Simulation summary

We ran PET-OMat-S (machine-learned potential) on Li₂Al (No. 63) and found that its Hill-averaged shear modulus GH is 25.97 GPa, its Young's modulus (Voigt–Reuss–Hill average) is 60.90 GPa, its ν_VRH is 0.172, its longitudinal sound speed in the polycrystalline material is 6.879 km s⁻¹, its polycrystalline transverse sound velocity is 4.328 km s⁻¹ and its Debye temperature (elastic) is 559.3 K.
When Cd₆S₃Se₂Te (No. 8) is calculated with Stillinger-Weber (force field), the Hill-averaged shear modulus GH is 32.70 GPa and the Young's modulus (Voigt–Reuss–Hill average) is 81.88 GPa.
When Au (Fm-3m) is measured, the shear modulus is 27 GPa (approximate value), the Young's modulus is 79 GPa, the C11 is 186 GPa (single crystal, 298 K, adiabatic), the C12 is 157 GPa (single crystal, 298 K, adiabatic) and the C44 is 42 GPa (fcc, 298 K). We ran SevenNet-l3i5 (machine-learned potential) on gold and found that its Hill-averaged shear modulus GH is 9.85 GPa, its Young's modulus (Voigt–Reuss–Hill average) is 28.86 GPa, its second-order elastic constant C11 is 154.2 GPa, its second-order elastic constant C12 is 131.5 GPa and its second-order elastic constant C44 is 8.95 GPa.
We ran PET-MAD-S 1.6 (machine-learned potential) on Ga₂CS (No. 160) and found that its Hill-averaged shear modulus GH is 58.46 GPa, its Young's modulus (Voigt–Reuss–Hill average) is 145.2 GPa, its second-order elastic constant C11 is 223.0 GPa, its second-order elastic constant C12 is 60.80 GPa, its second-order elastic constant C13 is 35.10 GPa and its second-order elastic constant C33 is 154.0 GPa.